We ran HSE06+D3 on C4H12Al2B12Cl12 (P21/c) (at 1 GPa) and found that its lattice constant a is 8.729 angstrom, its b is 10.16 angstrom, its unit-cell parameter c is 13.73 angstrom, its ρ_calc is 1.837 g cm⁻³, its nearest-neighbor distance averaged over all atoms is 1.518 angstrom and its shortest B nearest-neighbour distance is 1.742 angstrom. In experiments on C4H12Al2B12Cl12 (P21/c), a = 8.907, b = 10.447, c = 14.033 Å (single crystal, 100 K, single-crystal X-ray diffraction, on the paper's own axes).